Simulation summary

With PET-OMat-S (machine-learned potential), we obtain for Sc5PdGe4 in P4/mmm a shear modulus (VRH average) of 14.25 GPa, a Hill Young's modulus EH of 40.35 GPa, a stiffness matrix element C11 of 91.49 GPa, a stiffness matrix element C12 of 65.70 GPa, a stiffness matrix element C13 of 69.69 GPa and a stiffness matrix element C33 of 140.1 GPa.

With MACE-MPA-0 (machine-learned potential), we obtain for Zn3HgSe2Te2 in #160 a shear modulus (VRH average) of 18.25 GPa, a Hill Young's modulus EH of 48.15 GPa, a stiffness matrix element C11 of 72.10 GPa, a stiffness matrix element C12 of 31.54 GPa, a stiffness matrix element C13 of 26.99 GPa and a stiffness matrix element C33 of 85.14 GPa.

Calculations on NiW5Nb6 in #71 with SevenNet-0 (machine-learned potential) yield a shear modulus (VRH average) of 35.98 GPa, a Hill Young's modulus EH of 102.8 GPa, a Poisson's ratio (Hill) of 0.429, a vL (polycrystal) of 4.766 km s⁻¹, a polycrystalline shear wave velocity of 1.685 km s⁻¹ and a Debye temperature from elastic wave velocities of 222.7 K.

Calculations on Al2Ir in #225 with MACE-MPA-0 (machine-learned potential) yield a shear modulus (VRH average) of 44.15 GPa, a Hill Young's modulus EH of 119.7 GPa, a stiffness matrix element C11 of 180.4 GPa, a stiffness matrix element C12 of 117.5 GPa, a stiffness matrix element C44 of 55.38 GPa and a Poisson's ratio (Hill) of 0.356.

With LDA, we obtain for NiAu5As in #123 (remark: doubtful) a shear modulus (VRH average) of 25.32 GPa, a Hill Young's modulus EH of 71.72 GPa, a Poisson's ratio (Hill) of 0.416, a vL (polycrystal) of 3.378 km s⁻¹, a polycrystalline shear wave velocity of 1.279 km s⁻¹ and a Debye temperature from elastic wave velocities of 167.6 K.

Calculations on Al2CuTi in #123 (using the TiPtAl2 cell parameters) with MACE-MPA-0 (machine-learned potential) yield a shear modulus (VRH average) of 43.58 GPa, a Hill Young's modulus EH of 113.2 GPa, a stiffness matrix element C11 of 157.6 GPa, a stiffness matrix element C12 of 49.06 GPa, a stiffness matrix element C13 of 83.45 GPa and a stiffness matrix element C33 of 102.2 GPa.

Calculations on NiRuMo2Si2 in #216 with MACE-MPA-0 (machine-learned potential) yield a shear modulus (VRH average) of 58.00 GPa, a Hill Young's modulus EH of 158.8 GPa, a highest Gamma-point phonon wavenumber of the calculated cell of 312.6 1/cm, a ΔE relative to the R3m configuration of -1.152 meV per atom, a Poisson's ratio (Hill) of 0.369 and a vL (polycrystal) of 6.217 km s⁻¹.

Calculations on K2NaNF6 in Fm-3m with PBEsol yield a shear modulus (VRH average) of 30.38 GPa, a Hill Young's modulus EH of 77.13 GPa, a stiffness matrix element C44 of 24.12 GPa, a polycrystalline shear wave velocity of 3.191 km s⁻¹ and a Debye temperature from elastic wave velocities of 452.5 K.

Calculations on Pb2HfS4 in Pbam with r2SCAN yield a shear modulus (VRH average) of 17.91 GPa, a Hill Young's modulus EH of 44.89 GPa, a Poisson's ratio (Hill) of 0.254, a vL (polycrystal) of 2.826 km s⁻¹ and a polycrystalline shear wave velocity of 1.624 km s⁻¹.

Calculations on AgSbTe2 in Cmmm (on the lattice of AuSbTe2) with PET-MAD-S 1.6 (machine-learned potential) yield a shear modulus (VRH average) of 25.91 GPa, a Hill Young's modulus EH of 67.83 GPa, a Poisson's ratio (Hill) of 0.309, a vL (polycrystal) of 3.552 km s⁻¹, a polycrystalline shear wave velocity of 1.869 km s⁻¹ and a Debye temperature from elastic wave velocities of 207.1 K. Measurements on unstrained AgSbTe2 (alloy, Fm-3m) find a longitudinal speed of sound of 2.758 km/s (97% dense, ultrasonic pulse-echo) and a transverse speed of sound of 1.629 km/s (97% dense, ultrasonic pulse-echo).

Calculations on Al3Pt2Nb in #123 with PET-OMat-S (machine-learned potential) yield a shear modulus (VRH average) of 46.01 GPa, a Hill Young's modulus EH of 126.2 GPa, a stiffness matrix element C11 of 216.1 GPa, a stiffness matrix element C12 of 123.6 GPa, a stiffness matrix element C13 of 153.7 GPa and a stiffness matrix element C33 of 184.8 GPa.

With PET-MAD-S 1.6 (machine-learned potential), we obtain for Au5Pt3 in #65 (remark: doubtful: it relaxed to a cell whose proportions differ from the given one's by over 8%) a shear modulus (VRH average) of 30.18 GPa, a Hill Young's modulus EH of 84.91 GPa, a Poisson's ratio (Hill) of 0.407, a vL (polycrystal) of 3.144 km s⁻¹, a polycrystalline shear wave velocity of 1.247 km s⁻¹ and a Debye temperature from elastic wave velocities of 164.3 K.

With vdW-DF2, we obtain for HfSeH2 in #160 a shear modulus (VRH average) of 56.88 GPa, a Hill Young's modulus EH of 142.1 GPa, a stiffness matrix element C11 of 197.7 GPa, a stiffness matrix element C12 of 70.04 GPa and a stiffness matrix element C13 of 35.27 GPa.

Calculations on MnScSi in #129 with PBEsol yield a shear modulus (VRH average) of 61.00 GPa, a Hill Young's modulus EH of 156.6 GPa, a stiffness matrix element C11 of 160.4 GPa, a stiffness matrix element C12 of 116.4 GPa, a stiffness matrix element C13 of 79.55 GPa and a stiffness matrix element C33 of 211.9 GPa.

Calculations on Ga2Co2Sc in #139 with PET-OMat-S (machine-learned potential) yield a shear modulus (VRH average) of 29.17 GPa, a Hill Young's modulus EH of 80.86 GPa, a stiffness matrix element C11 of 133.2 GPa, a stiffness matrix element C12 of 103.2 GPa, a stiffness matrix element C13 of 108.0 GPa and a stiffness matrix element C33 of 169.3 GPa.

Calculations on SnAg2MgTe3Se in #40 with PET-OMat-S (machine-learned potential) yield a shear modulus (VRH average) of 12.13 GPa, a Hill Young's modulus EH of 32.73 GPa, a highest Gamma-point phonon wavenumber of the calculated cell of 250.3 1/cm, a total energy minus that of the Cm configuration in which 50% of pairs are unlike of 2.871 meV per atom, a Poisson's ratio (Hill) of 0.349 and a vL (polycrystal) of 3.175 km s⁻¹.

Calculations on Sn4MgS5 in #87 with SOGGA (remark: doubtful: the cell is unstable against strain in DFT) yield a shear modulus (VRH average) of 20.71 GPa, a Hill Young's modulus EH of 55.45 GPa, a stiffness matrix element C11 of 124.2 GPa, a stiffness matrix element C12 of 29.51 GPa, a stiffness matrix element C13 of 16.60 GPa and a stiffness matrix element C33 of 141.9 GPa.

Calculations on AgCo4Ti3 in #156 with EAM (force field) yield a shear modulus (VRH average) of 46.82 GPa, a Hill Young's modulus EH of 126.2 GPa, a stiffness matrix element C11 of 198.6 GPa, a stiffness matrix element C12 of 117.9 GPa, a stiffness matrix element C13 of 93.44 GPa and a stiffness matrix element C33 of 238.8 GPa.

Calculations on Mo3S2Se4 in #8 with PET-OMat-S+D3(BJ) (machine-learned potential) yield a shear modulus (VRH average) of 34.94 GPa, a Hill Young's modulus EH of 86.57 GPa and a Poisson's ratio (Hill) of 0.239.

With PET-OMAD-S (machine-learned potential), we obtain for PdZr3Hf3Sb2 in #189 a shear modulus (VRH average) of 56.23 GPa, a Hill Young's modulus EH of 145.1 GPa, a stiffness matrix element C11 of 194.6 GPa, a stiffness matrix element C12 of 76.81 GPa, a stiffness matrix element C13 of 88.38 GPa and a stiffness matrix element C33 of 145.7 GPa.

With MACE-MPA-0 (machine-learned potential), we obtain for Ta2HfSi2 in #127 a shear modulus (VRH average) of 115.5 GPa, a Hill Young's modulus EH of 286.6 GPa, a stiffness matrix element C11 of 321.4 GPa, a stiffness matrix element C12 of 96.43 GPa, a stiffness matrix element C13 of 130.0 GPa and a stiffness matrix element C33 of 298.9 GPa.

With SevenNet-l3i5+D3(BJ) (machine-learned potential), we obtain for Hf2TeSH2Br2 in Pm a shear modulus (VRH average) of 27.27 GPa, a Hill Young's modulus EH of 71.48 GPa and a Poisson's ratio (Hill) of 0.311.

With SevenNet-0 (machine-learned potential), we obtain for LaCaPTe in #160 a shear modulus (VRH average) of 25.09 GPa, a Hill Young's modulus EH of 64.81 GPa, a stiffness matrix element C11 of 84.22 GPa, a stiffness matrix element C12 of 34.16 GPa, a stiffness matrix element C13 of 37.94 GPa and a stiffness matrix element C33 of 78.14 GPa.

With MACE-MPA-0 (machine-learned potential), we obtain for Ta2VSi2 in #127 a shear modulus (VRH average) of 126.2 GPa, a Hill Young's modulus EH of 318.4 GPa, a stiffness matrix element C11 of 353.5 GPa, a stiffness matrix element C12 of 160.4 GPa, a stiffness matrix element C13 of 155.6 GPa and a stiffness matrix element C33 of 351.5 GPa.